Computed values

1. CuFeO2 (Pna21): r2SCAN+U E_f -1.18 eV per atom; vs lab value: CuFeO2 (R-3m): formation enthalpy -122.5 kcal/mol (298 K)
2. Al2MoSe4 (#2): r2SCAN+rVV10 E_f -0.80 eV per atom
3. Fe4CoBe20Al5 (#82): DFT-PBEsol E_f -0.26 eV per atom
4. InZr2SiN5 (P4/ncc): DFT-r2SCAN E_f -1.12 eV per atom
5. silicon nitride (#31), NSP calculation: DFT-r2SCAN E_f -1.15 eV per atom; vs lab value: Si3N4 (β, P63): formation enthalpy -827.8 kJ/mol
6. MnPtCu (Pmmm): DFT-r2SCAN E_f -0.47 eV per atom
7. V3W5Cu2 (#129): DFT-r2SCAN E_f -0.05 eV per atom
8. La2CuAlO6 (#14): r2SCAN+U E_f -2.92 eV per atom
9. LaHfO2(AsO4) (#60): r2SCAN+rVV10 E_f -3.01 eV per atom
10. Co3Rh (#225): DFT-r2SCAN E_f 0.03 eV per atom
11. RuNbO5 (#129): r2SCAN+rVV10 E_f -1.72 eV per atom
12. NiSi2Sb (#166): r2SCAN+rVV10 E_f -0.21 eV per atom
13. AlCrO4F (#91): r2SCAN+rVV10 E_f -2.50 eV per atom
14. BiInWSe5 (#143): r2SCAN+rVV10 E_f -0.53 eV per atom
15. LiCo4Mn5Si10N20 (I-4): DFT-r2SCAN E_f -0.91 eV per atom
16. Sc3BSe6 (#2): r2SCAN+rVV10 E_f -1.45 eV per atom
17. Mn5AgGe4 (#25): DFT-r2SCAN E_f 0.04 eV per atom
18. LaYTe3 (C2/c), no spin: r2SCAN+rVV10 E_f -1.70 eV per atom
19. Ba5Ti2Re2O13 (Cmcm): DFT-r2SCAN E_f -2.88 eV per atom
20. NaSbSe2 (#15): r2SCAN+rVV10 E_f -0.75 eV per atom
21. RBBF (#155): DFT-r2SCAN E_f -3.04 eV per atom
22. Al4As2Se3 (#9): r2SCAN+rVV10 E_f -0.82 eV per atom
23. LaAlZrO5 (C2): DFT-r2SCAN E_f -3.60 eV per atom
24. V9Os3Ir2B22 (P-6m2): DFT-r2SCAN E_f -0.61 eV per atom
25. HgAuTe2 (#14): r2SCAN+rVV10 E_f -0.08 eV per atom
26. Zn2Ga3Ge5 (#164): DFT-r2SCAN E_f 0.05 eV per atom
27. NaZnBi (#216): r2SCAN+rVV10 E_f -0.24 eV per atom
28. NbCo2 (#12): r2SCAN+rVV10 E_f -0.02 eV per atom; vs lab value: NbCo2 (Fd-3m): formation enthalpy -13.7 kcal/mol (298 K)
29. TcTe2O6 (#113): DFT-r2SCAN E_f -1.22 eV per atom
30. Mg2SiO4 (Fd-3m): r2SCAN+rVV10 E_f -3.08 eV per atom; vs lab value: formation enthalpy -2130 kJ/mol (298.15 K)
31. NiAs2S4 (#14): r2SCAN+rVV10 E_f -0.15 eV per atom
32. rubidium hexafluorosilicate (#71): DFT-r2SCAN E_f -3.27 eV per atom; vs lab value: Rb2SiF6 (Fm-3m): formation enthalpy -2838 kJ/mol (single crystal, 298 K)